Q: What does r2SCAN give for tetragonal BiLaPd6 in P4/mmm?
A: The lattice parameter a is 4.172 Å and the c-axis lattice parameter is 8.219 Å.

Q: What does r2SCAN+D3(BJ) give for a Fe_Mn center in monoclinic CoMnO4 in C2/m (1 of 6 replaced) (remark: doubtful)?
A: The lattice parameter a is 10.09 Å, the unit-cell parameter b is 2.823 Å, the c-axis lattice parameter is 4.865 Å, the average distance from the dopant site to its 6 nearest neighbors is 1.856 Å and the relative change in mean atomic volume is -1.250 %.

Task: estimate the r2SCAN result for monoclinic Ag3Pt2 in P2/m.
Answer: lattice parameter a 6.966 Å, unit-cell parameter b 2.803 Å and c-axis lattice parameter 8.684 Å

Q: What does HSE06 give for a P_O center (site 2 of 2) in rhombohedral AlO6Sc3 in R-3 (1 of 24 replaced)?
A: The lattice parameter a is 8.693 Å, the c-axis lattice parameter is 10.34 Å, the average distance from the dopant site to its 4 nearest neighbors is 2.527 Å and the relative change in mean atomic volume is 2.573 %.

Q: What does r2SCAN give for P substituting for Se in Pb2SeTe in R3m (1 in 7)?
A: The lattice parameter a is 4.343 Å, the c-axis lattice parameter is 24.04 Å, the average distance from the dopant site to its 6 nearest neighbors is 3.055 Å and the relative change in mean atomic volume is -2.112 %.

Q: What does HSE06 give for trigonal Ca2CdO3 in P-3m1?
A: The lattice parameter a is 3.393 Å, the c-axis lattice parameter is 8.183 Å, the ρ_calc is 4.896 g/cc, the mean nearest-neighbour distance is 2.380 Å and the closest atom–atom distance is 2.373 Å.

Task: estimate the r2SCAN result for Ge substituting for Si (4-fold site) in La2Pt4InSi3 in C222 (1 in 9).
Answer: lattice parameter a 6.124 Å, unit-cell parameter b 6.171 Å, c-axis lattice parameter 10.28 Å, average distance from the dopant site to its 4 nearest neighbors 2.741 Å and relative change in mean atomic volume 0.504 %

Q: What does r2SCAN give for a Mn_Rh center in rhombohedral O6RhScSr3 in R-3c (1 of 4 replaced)?
A: The lattice parameter a is 9.697 Å, the c-axis lattice parameter is 11.02 Å, the average distance from the dopant site to its 6 nearest neighbors is 2.030 Å and the relative change in mean atomic volume is 0.097 %.

Q: What does HSE06 give for monoclinic AuCs2CuSe2 in C2/m?
A: The lattice parameter a is 15.76 Å, the unit-cell parameter b is 5.500 Å, the c-axis lattice parameter is 5.466 Å, the ρ_calc is 4.797 g/cc, the mean nearest-neighbour distance is 2.775 Å and the cell angle beta (conventional cell) is 90.83 deg.

Task: estimate the r2SCAN result for a Mn_Mo center (next to 4 Mo and 4 Nb) in rhombohedral Mo4Nb2W in R3m (1 of 16 replaced).
Answer: lattice parameter a 4.500 Å, c-axis lattice parameter 19.28 Å, average distance from the dopant site to its 8 nearest neighbors 2.719 Å and relative change in mean atomic volume -0.948 %

Task: estimate the PBEsol result for Li substituting for In in In in I4/mmm (1 in 32) (remark: doubtful: the k-mesh, or the interpolation on it, may be too coarse).
Answer: lattice parameter a 3.177 Å and c-axis lattice parameter 4.999 Å

Q: What does PBEsol give for Ga substituting for Ni in FeCo2Ni in R3m (11.1% Ga)?
A: The lattice parameter a is 2.460 Å, the c-axis lattice parameter is 24.32 Å, the average distance from the dopant site to its 12 nearest neighbors is 2.499 Å and the relative change in mean atomic volume is 0.278 %.

Q: What does r2SCAN give for rhombohedral As3In4P in R-3m?
A: The lattice parameter a is 3.979 Å, the c-axis lattice parameter is 39.19 Å, the ρ_calc is 6.630 g/cc, the mean nearest-neighbour distance is 2.802 Å and the closest atom–atom distance is 2.765 Å.

Q: What does r2SCAN give for a La_Ba center (site 1 of 2) in trigonal Ba3O9Sn2Ti in P-3m1 (1 of 6 replaced)?
A: The lattice parameter a is 5.808 Å, the c-axis lattice parameter is 7.081 Å, the average distance from the dopant site to its 12 nearest neighbors is 2.836 Å and the relative change in mean atomic volume is 0.807 %.

Q: What does r2SCAN give for triclinic Co2PdSn4 in P-1?
A: The lattice parameter a is 4.115 Å, the unit-cell parameter b is 5.163 Å, the c-axis lattice parameter is 6.605 Å, the ρ_calc is 8.954 g/cc, the mean nearest-neighbour distance is 2.620 Å and the average distance from Co to its 10 nearest neighbors is 2.673 Å.

Task: estimate the r2SCAN result for Fe substituting for Mn in TiMnO4 in I-4m2 (1 in 5).
Answer: lattice parameter a 3.765 Å, c-axis lattice parameter 9.242 Å, average distance from the dopant site to its 6 nearest neighbors 1.911 Å and relative change in mean atomic volume 0.338 %

Task: estimate the PBEsol result for Sb substituting for P in U2PN2 in P-3m1 (1 in 6).
Answer: lattice parameter a 3.755 Å, c-axis lattice parameter 6.527 Å, average distance from the dopant site to its 6 nearest neighbors 2.962 Å and relative change in mean atomic volume 2.744 %

Q: What does r2SCAN+D3(BJ) give for a Ru_Fe center (10-fold site) in trigonal Fe2Te in P-3m1 (1 of 16 replaced)?
A: The lattice parameter a is 4.165 Å, the c-axis lattice parameter is 7.563 Å, the average distance from the dopant site to its 10 nearest neighbors is 2.681 Å and the relative change in mean atomic volume is -0.329 %.

Q: What does r2SCAN give for MgCd4Hg3S8 in P3m1?
A: The lattice parameter a is 4.158 Å and the c-axis lattice parameter is 27.03 Å.

Task: estimate the r2SCAN result for cubic N2Pt in Pa-3.
Answer: lattice parameter a 4.820 Å
Measurements on N2Pt (Pa-3) find a = 4.804 Å (synchrotron X-ray diffraction).

Q: What does r2SCAN give for tetragonal Ag2ScZn in P4mm?
A: The lattice parameter a is 3.324 Å and the c-axis lattice parameter is 6.425 Å.

Task: estimate the r2SCAN result for trigonal Cd3S2Se2Zn in P3m1.
Answer: lattice parameter a 4.147 Å and c-axis lattice parameter 13.76 Å

Q: What does r2SCAN give for Se substituting for O (site 2 of 2) in 6H-BaRuO3 in P63/mmc (1 in 18)?
A: The lattice parameter a is 5.790 Å, the c-axis lattice parameter is 14.28 Å, the average distance from the dopant site to its 2 nearest neighbors is 2.371 Å and the relative change in mean atomic volume is 5.253 %.

Task: estimate the r2SCAN result for a Cu_Ni center in cubic NiV7 in Im-3m (1 of 4 replaced).
Answer: lattice parameter a 5.899 Å, average distance from the dopant site to its 8 nearest neighbors 2.578 Å and relative change in mean atomic volume 0.421 %